* Sc₄Se₃SCl₄ (space group Pm): a fit to the RPA's screening (on r2SCAN's bands) inverse range of the screening 1.25 Å⁻¹
* Sr15B4N14 (space group P4): r2SCAN bulk modulus 59 GPa
* Ba₄PoO₆ (space group R-3c): HSE06 calculated band gap 2.92 eV
* NaLa(CN2)2 (space group I422), (101) surface: r2SCAN surface energy 0.53 J/m2
* Pd (palladium), (111) facet: r2SCAN work function 5.23 eV; vs experiment: work function 5.67 eV ((111) face, from a review of measurements)
* Ga₈Al₇SbAs₁₆ (space group I-42m): HSE06 calculated band gap 0.33 eV
* MnRhPdGa (space group P21/m): r2SCAN largest atomic moment 4.01 μB, magnetisation 0.00 T, size of the spin polarisation at Fermi level 0.00 %, lead of parallel spins over the best other order -34 meV per magnetic atom
* CsAcSiO₄ (space group Pnma): r2SCAN bulk modulus 49 GPa
* Cd₂SbBr₂ (space group P2₁/c): r2SCAN density 5.18 g/cm³, energy above competing phases 31 meV/atom, cohesive energy 2.12 eV/atom
* CsBe₂Al₂SbTe₄ (space group P-42₁m): HSE06+D3 calculated band gap 2.01 eV
* Ge₁₁Sb (space group P-4m2): r2SCAN+rVV10 net magnetic moment 0.00 μB/atom
* LuNi4 (space group P3112): r2SCAN density 10.42 g/cm³, energy above competing phases 6 meV/atom, cohesive energy 4.93 eV/atom, states at Fermi level 0.76 per eV per atom
* Ba₁₂Ni₂Bi₅Te (space group Pm): r2SCAN+rVV10 largest atomic moment 0.59 μB, magnetisation 0.04 T, size of the spin polarisation at Fermi level 56 %, lead of parallel spins over the best other order 4 meV per magnetic atom
* ZrIrAl (space group Pnma): r2SCAN volume 17.3 Å³/atom
* NiRh₃Al₅O (space group P-4m2): PBEsol calculated band gap 0.00 eV
* Zn₂AsBr (space group I-42d): r2SCAN+rVV10 formation energy -0.49 eV/atom
* Hf₃CoPt₂Sn₃ (space group Imm2): r2SCAN formation energy -0.84 eV/atom
* Na2PtO2 (space group Immm): a fit to the RPA's screening (on r2SCAN's bands) inverse range of the screening 1.30 Å⁻¹
* Ti₈TaW₁₁N₂₀ (space group Pm): r2SCAN shear modulus 254 GPa, Young's modulus 617 GPa
* SrZn12 (space group I4/mmm), (112) surface: r2SCAN surface energy 0.92 J/m2
* KPb₁₂MoS₁₄ (space group P1): HSE06 calculated band gap 1.03 eV
* (10-13)-oriented Pt₃CuSn₄ surface (space group P-3m1): r2SCAN surface energy 1.11 J/m2
* Li₄MgO₃ (space group P2/c): HSE06 formation energy -2.08 eV/atom
* CsPt₂Te₃ (space group P-3m1): r2SCAN+rVV10 shear modulus 13 GPa, Young's modulus 34 GPa
* ZnSn₂O₅ (space group Cmcm): HSE06 calculated least direct gap 3.04 eV, density 6.10 g/cm³, energy above competing phases 72 meV/atom
* CrVO₃ (space group R-3): HSE06 volume 9.8 Å³/atom
* Cs3BiS3 (space group P213): r2SCAN+rVV10 net magnetic moment 0.00 μB/atom
* (110)-oriented BaPdAl surface (space group P2₁3): r2SCAN work function 2.24 eV
* AgTiP₂S₆ (space group C2): r2SCAN+rVV10 formation energy -0.61 eV/atom
* Ag₄Ga₃AlTe₈ (space group P-4): HSE06 calculated band gap 1.42 eV
* Ir19Al16Si26 (space group C2), neutral Ir vacancy, Ir-rich: r2SCAN formation energy 0.33 eV
* Lu6WO12 (space group R-3): r2SCAN elongation of the equilibrium shape 1, flatness of the equilibrium shape 1.18, share of the equilibrium shape on its main form of face 63 %, mean surface energy of the equilibrium shape 1.08 J/m², formation energy of a 5 nm particle -3.475 eV per atom, sphericity of the equilibrium shape 0.86